First-principles data

Crystal, Symmetry, Functional, Volume [Å³ per atom], experiment
Sc3Fe3BeSi2, "P-62m, #189", r²SCAN, 15.2, -
BaFe2GeSe6, P21212, r²SCAN, 29.7, -
HoOCl, Pmmn, r2SCAN+rVV10, 21.2, HoOCl (P4/nmm): volume 16.68 Å³/atom (diffraction)
ScWGe2, "Pbam, #55", r²SCAN, 17.3, -
Ta3Te5, "P21/m, #11", r²SCAN, 29.7, -
Ag2CuF6, "Pnnn, #48", r²SCAN, 14.2, -
Cu3SnO5, "P1, #1", r2SCAN+rVV10, 11.1, -
Sc2CHF, "R-3m, #166", r2SCAN+rVV10, 11.8, -
Cs2HgTe, "Fm-3m, #225", r2SCAN+rVV10, 43.4, -
Ta6BiSb, "Pm-3, #200", r²SCAN, 18.7, -
Zr2AlSb2, "Immm, #71", r2SCAN+rVV10, 22.2, -
PbMnGeO4, Pnma, r2SCAN+U+rVV10, 14.7, -
vacancy-ordered double perovskite Rb2ZrI6, Fm-3m, r2SCAN+rVV10, 42.2, -
CuPt3CrS5, "C2/m, #12", r2SCAN+rVV10, 17.8, -
strontium fluoride, "Amm2, #38", r²SCAN, 14.6, SrF2 (Fm-3m): volume 15.54 Å³/atom (diffraction)
NiMoO3, "P-1, #2", r2SCAN+U, 10.8, -
CuAu5Se3, P21/m, r2SCAN+rVV10, 20.6, -
Ni2CdPb, "Fm-3m, #225", r2SCAN+rVV10, 15.6, -
WC-type tantalum nitride, -, r²SCAN, 10.8, volume 10.78 Å³/atom (diffraction)
dhcp lanthanum, -, r²SCAN, 37.3, volume 37.42 Å³/atom (diffraction)
VCu2Zn, P4/mmm, r²SCAN, 12.5, -
Cu3VO3, C2/m, r2SCAN+U, 11.0, -
Au2Ir2Te5, "R-3m, #166", r2SCAN+rVV10, 23.3, -
Be2AlGe2N5, "P21, #4", r²SCAN, 9.4, -
V3Fe3Sn4, "R3m, #160", r²SCAN, 17.0, -
FeRh7Be4Al4, P-43m, r²SCAN, 12.0, -
Co3RhIn4, Im-3m, r²SCAN, 15.9, -
RhTi4N3, "P63/mmc, #194", GGA-PBEsol, 10.7, -
DyMnSi, Cmcm, r²SCAN, 20.2, -
FeAlGe2, R-3m, r²SCAN, 16.9, -
NaCaSb, "Pnma, #62", r²SCAN, 31.5, -
yttrium manganite, "P63cm, #185", r2SCAN+U, 12.4, "volume 12.37 Å³/atom (180 K, diffraction)"